Computed values

skutterudite CoSb3
functional: vdW-DF-cx
remark: without LO-TO splitting
highest phonon wavenumber at q = 0 (without LO–TO splitting): 272 cm^-1
experimental value: highest zone-centre phonon = 275 cm⁻¹ (skutterudite, infrared-active Fu mode, far-infrared reflection)

rock salt YbTe
functional: BEEF-vdW
remark: without LO-TO splitting
highest phonon wavenumber at q = 0 (without LO–TO splitting): 98 cm^-1
experimental value: zone-centre TO phonon = 98 cm⁻¹ (IR)

chalcopyrite ZnSnP2 [I-42d, tetragonal]
functional: HSEsol
remark: without LO-TO splitting
highest phonon wavenumber at q = 0 (without LO–TO splitting): 369 cm^-1

zinc blende InP
functional: AM05
remark: without LO-TO splitting
highest phonon wavenumber at q = 0 (without LO–TO splitting): 294 cm^-1
experimental value: highest zone-centre phonon = 306.9 cm⁻¹ (zinc blende (B3), confocal micro-Raman)

rock salt KF
functional: revTPSS
remark: without LO-TO splitting
highest phonon wavenumber at q = 0 (without LO–TO splitting): 166 cm^-1
experimental value: highest zone-centre phonon = 185.8 cm⁻¹

Cu2CoSnS4 [I-42m]
functional: PBEsol
remark: without LO-TO splitting
highest phonon wavenumber at q = 0 (without LO–TO splitting): 335 cm^-1

NdGaO3 [Pnma, orthorhombic]
functional: MS2
remark: without LO-TO splitting
highest phonon wavenumber at q = 0 (without LO–TO splitting): 675 cm^-1

1T-ZrSe2 [P-3m1, trigonal]
functional: r2SCAN+D4
remark: without LO-TO splitting
highest phonon wavenumber at q = 0 (without LO–TO splitting): 251 cm^-1

HgCr2S4 [Fd-3m]
functional: PBEsol, harmonic, on the crystal relaxed again in that
remark: without LO-TO splitting
highest phonon wavenumber at q = 0 (without LO–TO splitting): 377 cm^-1

alpha-MoO3 [Pnma, orthorhombic]
functional: PET-OMat, harmonic, on a structure that the potential relaxed and DFT didn't
remark: without LO-TO splitting
highest phonon wavenumber at q = 0 (without LO–TO splitting): 989 cm^-1
experimental value: highest zone-centre phonon = 996 cm⁻¹ (298 K, b_u Mo-O stretch, infrared)

wolframite-type MgWO4 [P2/c]
functional: r2SCAN0
remark: without LO-TO splitting
highest phonon wavenumber at q = 0 (without LO–TO splitting): 963 cm^-1
experimental value: highest zone-centre phonon = 916.8 cm⁻¹ (wolframite, highest Raman-active mode (Ag); infrared modes not listed, Raman spectroscopy)

delafossite CuInO2 [R-3m]
functional: r2SCAN+rVV10
remark: without LO-TO splitting
highest phonon wavenumber at q = 0 (without LO–TO splitting): 679 cm^-1
experimental value: highest zone-centre phonon = 678 cm⁻¹ (3-layer polytype, powder, Raman)